Simulation summary

Calculations on the (11-20) surface plane of AlGaN2 in R3m (7.8 Å film) with DFT-PBEsol yield an ionization potential of 5.67 eV.

Calculations on a neutral v_{P} center in Ga4As3P in P-43m (32-atom cell, from the pure elements) with DFT-PBEsol yield a formation energy of 3.49 eV.

Calculations on the (11-20) surface plane of beta-molybdenum disilicide in P6_222 (8.4 Å film) with DFT (r2SCAN) yield a mean distance to the nearest neighbour of 2.516 Å, a distance between the film's outermost nuclei of 6.859 Å and a shortest distance between two atoms of 2.475 Å.

With DFT-PBEsol, we obtain for a Cl_{S} center in a sheet of TiSTe (under +3% of biaxial strain in its plane, 1 in 12) a substitution energy of -0.15 eV.

Calculations on a sheet of HfSnSe4 in C2/m (1 layer) with PBE+D3(BJ) yield a work function of 5.80 eV.

Calculations on a neutral H_{i} center in nickel(II) carbonate in R-3c (40-atom cell) with DFT-PBEsol (remark: doubtful) yield a net spin moment of the cell of 0.045 μB and a largest spin moment on one atom of 1.474 μB.

With DFT-PBE, we obtain for YNbO4 in P2/c a volume of 12.5 Å³/atom. When YNbO4 (C2/c) is measured, the volume is 12.36 Å³/atom (diffraction).

With MACE-MPA-0 (machine-learned potential), we obtain for a neutral O_{i} center in cubic ruthenium ditelluride (24-atom cell, Te-rich) a formation energy of 1.27 eV.

With DFT (LDA), we obtain for a nanosheet of vanadium disulfide in P-3m1 (1 layer) a cleavage energy of 0.34 J/m2.

With DFT-PBE, we obtain for a thin film exposing the (110) face of RhRe (about 10 Å thick ({100} on the underlying cubic axes)) a density of states within about 0.2 eV of the Fermi level of 1.240 states/eV per atom.

With RPBE, we obtain for Mg2Co in P6222 (remark: doubtful: it includes the strain energy of another functional's geometry) a formation energy of 0.05 eV/atom.

Calculations on the (110) surface plane of CuAgTi2 in P4mm (6.7 Å film) with DFT-PBEsol yield a surface energy of 1.95 J/m2.

With DFT-PBEsol, we obtain for CeRu2Si2 in I4/mmm a lattice constant a of 4.157 Å, a lattice constant c of 9.609 Å, a density of 7.970 g/cm³, a mean distance to the nearest neighbour of 2.534 Å and a shortest distance between two atoms of 2.373 Å. In the lab, it shows a = 4.185, c = 9.794 Å (diffraction).

Calculations on the (100) surface plane of tetragonal indium monotelluride (12.9 Å film) with DFT-PBE yield a mean distance to the nearest neighbour of 3.020 Å, a distance between the film's outermost nuclei of 11.69 Å and a shortest distance between two atoms of 2.825 Å.

Calculations on a neutral Si_{Nb} center in NbYSi4 in Amm2 (30-atom cell) with DFT-PBE yield a density of states within about 0.4 eV of the Fermi level of 0.310 states/eV per atom.

Calculations on a neutral In vacancy in zinc-blende InSb in F-43m (32-atom cell, Sb-rich) with PET-MAD-S 1.6 (machine-learned potential) yield a formation energy of 2.31 eV.

With DFT-PBEsol, we obtain for the (110) surface plane of AgO4I in I-42m (14.7 Å film) an electron affinity of 6.40 eV.

Calculations on Sc4O3Se3 in R32 with DFT-PBE yield a density of 4.429 g/cm³, a mean distance to the nearest neighbour of 2.310 Å, a lattice constant a of 5.966 Å, a lattice constant c of 16.96 Å and a mean distance from Se to its 4 nearest neighbours of 2.675 Å.

Calculations on the (11-20) surface of Ga2AlP3 in P3m1 (7.7 Å film) with PBE+D3 yield an electron affinity of 4.19 eV.

With SevenNet-l3i5 (machine-learned potential), we obtain for Al10Ga2C3 in C2 a volume of 19.5 Å³/atom.

With r²SCAN+D3(BJ), we obtain for an I_{Te} center (next to 2 Bi and 1 Sb) in BiSbSeTe2 in P2/m (12.5% I) a lattice constant a of 7.508 Å, a lattice constant b of 4.268 Å, a lattice constant c of 10.45 Å, a mean distance from the doped site to its 3 nearest neighbours of 3.217 Å and a change in volume per atom of 1.745 %.

Calculations on a nanosheet of thallium gallium sulfide in P3m1 (1 layer) with DFT (LDA) (remark: doubtful) yield an electron affinity of 5.73 eV.

Calculations on SnZrSr2O6 in Fm-3m with rigid-ion Morse (force field) yield a volume of 13.9 Å³/atom.

Calculations on SnGe2N4 in I-42d with DFT-PBEsol (remark: doubtful) yield a hole mass (harmonic mean over directions) of 1.979 m_e.